DFT results

formula, symmetry, system, method, remark, result, lab value
cadmium chloride (CdCl2), R-3m, "ultrathin sheet, 2 layers", HSE06@PBE, -, calculated VBM–CBM gap 5.09 eV, "bulk CdCl2 (R-3m): band gap = 6.4 eV (single crystal, near-normal-incidence reflectance)"
SrMg2As2, P-3m1, -, rSCAN, doubtful: it includes the strain energy of another functional's geometry, formation enthalpy -1.16 eV/atom, -
Hf5RhSb2(101) surface, I4/mcm, 12.2 Å film, DFT (PBEsol), -, E_surf 1.69 J m-2, -
Fr2MnCl4, I4/mmm, "Br at the Cl position (next to 1 Mn), 1 in 16", DFT (PBEsol), -, cell spin magnetic moment 0.000 Bohr magnetons; maximum local spin moment 4.354 Bohr magnetons, -
Cu2InO4, I41/a, -, DFT (r2SCAN), -, unit-cell edge length a 5.496 Å; unit cell dimension c 9.533 Å, -
Cd3Se2Te, I-4m2, "neutral native Cd interstitial, 30-atom cell", hybrid DFT (HSE06), -, largest atomic shift in the host crystal 0.137 Å, -
ScCr2AlO6, R3, -, DFT (r2SCAN), -, maximum local spin moment 2.592 Bohr magnetons, -
Sc3AsS2, P-3m1, -, DFT (PBEsol), without LO-TO splitting, highest Γ-point phonon frequency 319 cm-1, -
Au4InSnSb2, I4/mmm, "Ag at the Au position (next to 2 In, 2 Sb and 2 Sn), 1 in 16", r²SCAN-L, -, N(E) within ~0.4 eV of E_F 0.474 states/eV per atom, -
Mo3ZrS6Te2, Imm2, -, rVV10, -, formation enthalpy -0.85 eV/atom, -
In4Ga4As3Sb5, Cm, -, PET-OMat-S (machine-learned potential), -, Hill-averaged shear modulus G_H 24.87 GPa; E_Hill 62.78 GPa; ν_VRH 0.262; calculated Vickers hardness (empirical relation) 3.755 GPa, -
scheelite-type BaMoO4, I41/a, "Au substituting for Mo, 1 in 4", hybrid DFT (HSE06), -, calculated highest occupied to lowest unoccupied eigenvalue gap 1.793 eV; cell spin magnetic moment 3 Bohr magnetons; maximum local spin moment 0.757 Bohr magnetons, -
AgSbS(100) surface, Pnma, 18.5 Å film, mBEEF, -, CBM depth below vacuum 4.42 eV, -
BaZnGa2Al, I-4m2, "neutral Al-on-Ga antisite, 25-atom cell, from the pure elements", DFT (r2SCAN), -, formation energy 0.40 eV, -
Cu6Zn(11-20) surface, R-3, 10.1 Å film, DFT (r2SCAN), -, N(E) within ~0.2 eV of E_F 0.299 states/eV per atom, -
KHgSe, -, "(001) film, about 7 Å thick (on the ordered crystal's own axes), with Tl for the outermost K", optB88-vdW, -, CBM depth below vacuum 3.59 eV, -